Relaxed structures from a DFT study of interstitial N in MoTe2 (P63/mmc)

They can include metastable forms and reference structures, such as a clean host or a free molecule. Learned potentials proposed many of the starting structures, and made any amorphous part.

A periodic cell (Mo18NTe36, net moment 1 μB), relaxed in DD-RSH-CAM with forces of up to 0.13 eV/Å left:
55
Lattice="10.6266 0 0 5.3133 9.2029 0 0 0 14.1809" pbc="T T T"
Te 1.836 1.063 1.711
Te 8.793 1.073 1.718
Te 7.102 4.101 1.748
Te 10.634 4.11 1.736
Te 5.324 7.076 1.721
Te 8.873 7.158 1.733
Te 12.406 7.163 1.707
Te 5.315 1.005 1.763
Te 3.528 4.1 1.761
Mo 3.545 2.047 3.529
Mo 7.061 2.062 3.528
Mo 10.634 2.077 3.53
Mo 5.317 5.076 3.53
Mo 8.873 5.125 3.529
Mo 12.382 5.153 3.53
Mo 10.652 8.142 3.529
Mo 7.115 8.171 3.528
Mo 14.132 8.158 3.529
N 15.923 9.191 3.529
Te 5.316 1.005 5.295
Te 1.836 1.061 5.348
Te 8.794 1.073 5.337
Te 3.528 4.1 5.299
Te 7.102 4.099 5.31
Te 10.634 4.11 5.322
Te 5.324 7.076 5.34
Te 8.873 7.156 5.325
Te 12.407 7.163 5.352
Te 3.544 2.045 8.841
Te 7.081 2.045 8.84
Te 10.626 2.045 8.842
Te 5.313 5.112 8.838
Te 8.853 5.111 8.841
Te 12.394 5.113 8.84
Te 7.082 8.181 8.842
Te 10.626 8.179 8.843
Te 14.17 8.181 8.842
Mo 1.776 1.027 10.617
Mo 5.317 1.026 10.619
Mo 8.858 1.027 10.617
Mo 3.546 4.094 10.615
Mo 7.085 4.093 10.617
Mo 10.629 4.094 10.618
Mo 5.317 7.159 10.617
Mo 8.858 7.16 10.616
Mo 12.402 7.162 10.617
Te 3.543 2.046 12.393
Te 7.083 2.044 12.396
Te 10.626 2.043 12.392
Te 5.311 5.11 12.394
Te 8.853 5.111 12.393
Te 12.397 5.113 12.39
Te 7.083 8.18 12.391
Te 10.625 8.176 12.394
Te 14.17 8.181 12.391

A periodic cell (Mo18NTe36, charge -1), relaxed in DD-RSH-CAM with forces of up to 0.20 eV/Å left:
55
Lattice="10.6266 0 0 5.3133 9.2029 0 0 0 14.1809" pbc="T T T"
Te 1.78 1.018 1.714
Te 5.31 1.03 1.73
Te 8.845 1.015 1.717
Te 3.546 4.098 1.715
Te 7.086 4.096 1.712
Te 10.627 4.099 1.748
Te 5.314 7.139 1.73
Te 8.864 7.153 1.707
Te 12.39 7.154 1.709
Mo 10.624 2.014 3.493
Mo 3.528 2.056 3.497
Mo 7.084 2.055 3.495
Mo 5.315 5.088 3.509
Mo 8.826 5.127 3.502
Mo 12.42 5.125 3.501
Mo 7.1 8.167 3.483
Mo 10.622 8.166 3.5
Mo 14.149 8.163 3.487
Te 10.629 4.106 5.223
Te 1.787 0.996 5.261
Te 5.312 1.03 5.267
Te 8.839 0.997 5.256
Te 3.543 4.091 5.294
Te 7.089 4.086 5.297
Te 5.317 7.157 5.263
Te 8.853 7.166 5.286
Te 12.399 7.165 5.287
Te 10.638 2.455 7.923
Te 5.312 5.111 8.866
Te 7.027 8.239 8.909
Te 14.229 8.223 8.908
Te 10.629 8.261 8.875
Te 3.415 1.989 8.953
Te 7.192 2.005 8.952
Te 8.916 5.218 8.96
Te 12.349 5.214 8.964
N 10.615 1.729 9.852
Mo 10.64 3.654 10.477
Mo 3.55 4.085 10.63
Mo 7.088 4.103 10.628
Mo 5.313 1.034 10.687
Mo 5.328 7.129 10.702
Mo 8.86 7.347 10.686
Mo 12.396 7.339 10.686
Mo 1.621 0.966 10.802
Mo 8.982 0.962 10.794
Te 8.999 5.091 12.255
Te 12.267 5.082 12.26
Te 3.506 2.053 12.437
Te 7.101 2.064 12.432
Te 5.316 5.056 12.436
Te 7.077 8.127 12.535
Te 14.183 8.114 12.53
Te 10.629 8.252 12.492
Te 10.614 2.014 12.685

A periodic cell (Mo18NTe36, net moment 1 μB), relaxed in DD-RSH-CAM with forces of up to 0.12 eV/Å left:
55
Lattice="10.6266 0 0 5.3133 9.2029 0 0 0 14.1809" pbc="T T T"
Te 1.778 1.018 1.717
Te 5.31 1.024 1.736
Te 8.846 1.015 1.719
Te 3.547 4.096 1.718
Te 7.086 4.094 1.715
Te 5.313 7.141 1.734
Te 8.861 7.153 1.712
Te 12.392 7.154 1.713
Te 10.627 4.1 1.753
Mo 10.623 2.013 3.495
Mo 3.527 2.053 3.499
Mo 7.084 2.053 3.496
Mo 5.315 5.088 3.51
Mo 8.822 5.127 3.504
Mo 12.423 5.125 3.502
Mo 7.097 8.168 3.488
Mo 10.622 8.161 3.503
Mo 14.149 8.165 3.49
Te 10.629 4.107 5.219
Te 1.785 0.998 5.263
Te 5.312 1.026 5.266
Te 8.839 0.999 5.258
Te 3.546 4.09 5.293
Te 7.086 4.084 5.296
Te 5.316 7.156 5.265
Te 8.851 7.165 5.288
Te 12.402 7.164 5.288
Te 10.635 2.51 7.945
Te 3.43 1.994 8.93
Te 7.165 1.995 8.947
Te 5.314 5.12 8.866
Te 8.874 5.191 8.938
Te 12.395 5.187 8.936
Te 7.026 8.25 8.893
Te 10.629 8.228 8.858
Te 14.228 8.236 8.909
N 10.629 1.766 9.866
Mo 10.643 3.704 10.494
Mo 3.56 4.075 10.634
Mo 7.078 4.09 10.632
Mo 5.291 1.007 10.685
Mo 5.331 7.148 10.696
Mo 8.842 7.298 10.678
Mo 12.396 7.286 10.677
Mo 1.649 0.987 10.789
Mo 8.977 0.989 10.782
Te 8.963 5.079 12.281
Te 12.302 5.071 12.287
Te 7.085 2.05 12.434
Te 5.319 5.072 12.44
Te 3.516 2.049 12.453
Te 7.076 8.142 12.535
Te 14.179 8.132 12.51
Te 10.628 8.212 12.486
Te 10.622 2.025 12.683

A periodic cell (Mo18NTe36, charge -3), relaxed in DD-RSH-CAM:
55
Lattice="10.6266 0 0 5.3133 9.2029 0 0 0 14.1809" pbc="T T T"
N 15.527 8.986 0.358
Te 8.976 0.953 1.583
Te 5.291 7.337 1.562
Te 12.379 7.151 1.739
Te 1.828 1.066 1.755
Te 5.369 1.064 1.831
Te 3.6 4.124 1.828
Te 7.091 4.097 1.764
Te 10.609 4.077 1.773
Te 8.833 7.148 1.775
Mo 10.638 2 3.51
Mo 12.375 5.122 3.523
Mo 7.041 8.22 3.5
Mo 10.624 8.158 3.523
Mo 14.143 8.176 3.494
Mo 3.548 2.053 3.578
Mo 7.108 2.127 3.634
Mo 5.391 5.07 3.642
Mo 8.828 5.09 3.55
Te 1.763 1.018 5.311
Te 5.331 1.013 5.328
Te 8.876 1.003 5.29
Te 3.535 4.11 5.33
Te 10.627 4.075 5.296
Te 5.301 7.182 5.276
Te 8.832 7.172 5.283
Te 12.381 7.152 5.294
Te 7.121 4.104 5.412
Te 3.545 2.04 8.848
Te 8.866 5.115 8.839
Te 12.399 5.098 8.828
Te 10.613 8.184 8.825
Te 14.181 8.184 8.835
Te 7.11 2.037 8.865
Te 10.627 2.026 8.867
Te 5.328 5.131 8.862
Te 7.071 8.184 8.87
Mo 1.78 1.028 10.648
Mo 5.322 1.024 10.618
Mo 3.557 4.09 10.613
Mo 7.107 4.103 10.629
Mo 10.63 4.089 10.614
Mo 8.861 7.156 10.614
Mo 12.403 7.162 10.569
Mo 8.877 0.987 10.656
Mo 5.294 7.185 10.655
Te 7.088 2.042 12.399
Te 10.632 2.041 12.432
Te 3.56 2.053 12.405
Te 5.316 5.11 12.4
Te 8.874 5.118 12.409
Te 12.406 5.126 12.377
Te 7.085 8.18 12.43
Te 10.643 8.172 12.386
Te 14.156 8.167 12.466

A periodic cell (Mo18NTe36, charge -3), relaxed in DD-RSH-CAM with forces of up to 0.18 eV/Å left:
55
Lattice="10.6266 0 0 5.3133 9.2029 0 0 0 14.1809" pbc="T T T"
N 15.584 8.983 0.473
Te 8.998 0.921 1.626
Te 5.297 7.351 1.64
Te 1.822 1.058 1.78
Te 5.366 1.056 1.835
Te 3.579 4.112 1.817
Te 7.085 4.091 1.767
Te 10.601 4.078 1.787
Te 8.836 7.168 1.762
Te 12.388 7.151 1.76
Mo 10.64 2.001 3.539
Mo 8.818 5.133 3.544
Mo 12.376 5.117 3.534
Mo 10.613 8.145 3.535
Mo 7.086 8.219 3.541
Mo 14.132 8.171 3.544
Mo 3.55 2.058 3.587
Mo 7.116 2.115 3.632
Mo 5.361 5.078 3.624
Te 1.774 1.03 5.338
Te 5.336 1.011 5.329
Te 8.875 1.011 5.324
Te 3.529 4.111 5.345
Te 10.61 4.086 5.298
Te 12.363 7.138 5.322
Te 5.314 7.177 5.301
Te 8.847 7.172 5.324
Te 7.103 4.108 5.401
Te 3.507 2.064 8.77
Te 10.658 2.055 8.807
Te 8.864 5.113 8.832
Te 12.405 5.072 8.807
Te 10.624 8.205 8.835
Te 14.187 8.172 8.817
Te 7.1 2.007 8.895
Te 5.313 5.113 8.856
Te 7.089 8.197 8.854
Mo 8.987 1.012 10.619
Mo 1.791 1.067 10.624
Mo 5.178 1.09 10.609
Mo 3.535 4.044 10.607
Mo 7.103 4.11 10.616
Mo 10.638 4.08 10.602
Mo 12.412 7.103 10.554
Mo 5.32 7.18 10.619
Mo 8.86 7.157 10.6
Te 7.095 2.005 12.335
Te 10.651 8.188 12.347
Te 10.656 2.065 12.434
Te 5.307 5.11 12.373
Te 8.872 5.119 12.386
Te 12.404 5.104 12.374
Te 14.136 8.142 12.372
Te 7.098 8.188 12.387
Te 3.513 2.069 12.457

A periodic cell (Mo18NTe36, charge -2, net moment 1 μB), relaxed in DD-RSH-CAM with forces of up to 0.27 eV/Å left:
55
Lattice="10.6266 0 0 5.3133 9.2029 0 0 0 14.1809" pbc="T T T"
N 15.604 9.005 0.381
Te 8.991 0.933 1.602
Te 5.297 7.355 1.598
Te 12.382 7.149 1.744
Te 8.844 7.164 1.748
Te 1.82 1.057 1.756
Te 5.359 1.054 1.809
Te 3.575 4.106 1.799
Te 7.086 4.094 1.761
Te 10.613 4.08 1.756
Mo 10.639 2.01 3.509
Mo 8.843 5.125 3.522
Mo 12.373 5.113 3.517
Mo 7.075 8.213 3.508
Mo 10.617 8.155 3.519
Mo 14.146 8.177 3.505
Mo 3.549 2.049 3.57
Mo 7.102 2.102 3.611
Mo 5.348 5.086 3.603
Te 1.765 1.022 5.312
Te 5.33 1.01 5.322
Te 8.874 1.012 5.293
Te 3.526 4.104 5.331
Te 10.618 4.079 5.286
Te 12.375 7.146 5.295
Te 5.308 7.18 5.278
Te 8.843 7.17 5.292
Te 7.106 4.112 5.372
Te 12.399 5.091 8.834
Te 10.613 8.189 8.834
Te 14.175 8.18 8.849
Te 3.549 2.046 8.86
Te 7.106 2.044 8.869
Te 10.629 2.027 8.871
Te 5.324 5.124 8.868
Te 8.865 5.113 8.851
Te 7.076 8.185 8.868
Mo 5.326 1.03 10.628
Mo 3.554 4.095 10.629
Mo 7.104 4.1 10.637
Mo 10.632 4.085 10.625
Mo 8.859 7.16 10.622
Mo 12.39 7.151 10.579
Mo 1.782 1.026 10.651
Mo 8.871 1 10.656
Mo 5.305 7.179 10.653
Te 7.09 2.044 12.41
Te 10.634 2.037 12.431
Te 3.56 2.051 12.409
Te 5.318 5.114 12.408
Te 8.873 5.118 12.409
Te 12.398 5.121 12.393
Te 7.087 8.181 12.43
Te 10.639 8.173 12.393
Te 14.137 8.156 12.437

A periodic cell (Mo18NTe36, charge +3), relaxed in DD-RSH-CAM with forces of up to 0.14 eV/Å left:
55
Lattice="10.6266 0 0 5.3133 9.2029 0 0 0 14.1809" pbc="T T T"
Te 1.884 1.084 1.572
Te 12.322 7.118 1.633
Te 8.843 1.016 1.739
Te 3.563 4.114 1.745
Te 7.119 4.104 1.703
Te 5.294 7.125 1.734
Te 5.347 1.032 1.752
Te 10.654 4.057 1.783
Te 8.827 7.203 1.771
Mo 10.823 1.893 3.523
Mo 3.526 2.036 3.519
Mo 7.125 2.061 3.52
Mo 5.348 5.111 3.518
Mo 8.832 5.113 3.518
Mo 12.428 5.163 3.521
Mo 13.962 8.068 3.518
Mo 10.671 8.178 3.52
Mo 7.043 8.414 3.513
N 15.679 9.082 3.508
Te 5.348 1.031 5.29
Te 8.839 1.018 5.31
Te 3.565 4.112 5.294
Te 7.121 4.103 5.335
Te 10.651 4.058 5.26
Te 5.292 7.138 5.29
Te 8.824 7.206 5.264
Te 12.324 7.121 5.408
Te 1.882 1.083 5.465
Te 14.17 8.179 8.85
Te 3.548 2.049 8.862
Te 7.095 2.043 8.858
Te 10.628 2.042 8.855
Te 5.318 5.126 8.853
Te 8.858 5.119 8.853
Te 12.399 5.113 8.853
Te 7.083 8.182 8.857
Te 10.625 8.183 8.859
Mo 1.782 1.03 10.628
Mo 5.327 1.027 10.631
Mo 8.864 1.02 10.624
Mo 3.551 4.101 10.626
Mo 7.099 4.098 10.63
Mo 10.633 4.093 10.623
Mo 5.315 7.168 10.63
Mo 8.858 7.165 10.633
Mo 12.407 7.165 10.627
Te 3.548 2.046 12.393
Te 7.102 2.038 12.403
Te 10.629 2.042 12.396
Te 5.317 5.122 12.398
Te 8.863 5.112 12.403
Te 12.4 5.11 12.396
Te 7.08 8.181 12.4
Te 10.627 8.18 12.401
Te 14.17 8.18 12.404

A periodic cell (Mo18NTe36, charge +1, net moment 2 μB), relaxed in DD-RSH-CAM with forces of up to 0.26 eV/Å left:
55
Lattice="10.6266 0 0 5.3133 9.2029 0 0 0 14.1809" pbc="T T T"
Te 1.774 1.018 1.747
Te 5.317 1.018 1.749
Te 3.544 4.087 1.747
Te 7.088 4.083 1.749
Te 5.318 7.149 1.749
Te 12.398 7.149 1.749
Te 8.858 1.013 1.751
Te 10.626 4.082 1.751
Te 8.858 7.157 1.751
Mo 3.54 2.037 3.522
Mo 7.084 2.034 3.522
Mo 10.626 2.032 3.523
Mo 5.312 5.101 3.522
Mo 8.852 5.104 3.522
Mo 12.394 5.101 3.522
Mo 7.082 8.173 3.522
Mo 10.627 8.171 3.523
Mo 14.167 8.165 3.522
Te 1.775 1.018 5.297
Te 5.317 1.018 5.296
Te 8.858 1.012 5.294
Te 3.544 4.085 5.296
Te 7.088 4.083 5.296
Te 10.626 4.082 5.294
Te 5.318 7.149 5.295
Te 12.4 7.149 5.296
Te 8.858 7.156 5.294
Te 8.857 5.218 8.735
Te 7.063 1.998 8.787
Te 10.667 1.987 8.796
Te 3.546 2.06 8.835
Te 5.318 5.098 8.845
Te 12.36 5.086 8.815
Te 14.16 8.115 8.768
Te 7.064 8.177 8.847
Te 10.651 8.184 8.854
Mo 8.86 0.877 10.613
Mo 1.788 1.028 10.614
Mo 5.339 1.052 10.614
N 8.856 2.904 10.613
Mo 3.507 4.099 10.614
Mo 7.182 4.121 10.614
Mo 10.559 4.107 10.614
Mo 12.434 7.126 10.613
Mo 5.27 7.165 10.613
Mo 8.862 7.165 10.612
Te 7.064 1.995 12.441
Te 10.667 1.985 12.432
Te 3.547 2.06 12.392
Te 5.319 5.098 12.381
Te 12.36 5.086 12.412
Te 7.065 8.175 12.38
Te 10.65 8.183 12.372
Te 8.857 5.217 12.491
Te 14.16 8.114 12.457

A periodic cell (Mo18NTe36, atomic moments summing to 0.6 μB), relaxed in r2SCAN+rVV10 with forces of up to 0.31 eV/Å left:
55
Lattice="10.6266 0 0 5.3133 9.2029 0 0 0 14.1809" pbc="T T T"
Te 1.772 1.025 1.733
Te 5.315 1.027 1.731
Te 8.857 1.025 1.733
Te 3.543 4.092 1.733
Te 7.087 4.093 1.733
Te 10.628 4.094 1.732
Te 5.314 7.163 1.734
Te 8.858 7.16 1.73
Te 12.397 7.159 1.732
Mo 3.538 2.041 3.527
Mo 7.081 2.041 3.527
Mo 10.622 2.042 3.526
Mo 5.31 5.109 3.526
Mo 8.853 5.11 3.526
Mo 12.394 5.108 3.527
Mo 7.083 8.175 3.526
Mo 10.622 8.176 3.526
Mo 14.163 8.176 3.527
Te 1.771 1.024 5.32
Te 5.314 1.025 5.32
Te 8.857 1.024 5.32
Te 3.545 4.091 5.322
Te 7.087 4.094 5.32
Te 10.628 4.092 5.322
Te 5.314 7.162 5.319
Te 8.859 7.158 5.322
Te 12.397 7.157 5.322
Te 3.542 2.049 8.789
Te 7.071 2.056 8.801
Te 10.621 2.131 8.774
Te 5.311 5.105 8.803
Te 8.842 5.108 8.827
Te 12.412 5.11 8.832
Te 7.151 8.141 8.787
Te 10.627 8.199 8.829
Te 14.107 8.151 8.785
Mo 1.8 1.052 10.62
Mo 5.305 1.056 10.619
Mo 8.83 1.053 10.621
Mo 3.57 4.077 10.619
Mo 7.061 4.09 10.619
Mo 10.631 4.114 10.618
Mo 5.316 7.12 10.619
Mo 8.884 7.157 10.62
Mo 12.391 7.167 10.619
N 5.318 9.196 10.62
Te 7.07 2.055 12.438
Te 5.312 5.103 12.438
Te 8.843 5.106 12.412
Te 12.412 5.11 12.405
Te 10.628 8.199 12.411
Te 3.543 2.049 12.45
Te 10.621 2.131 12.466
Te 7.152 8.139 12.455
Te 14.108 8.15 12.453
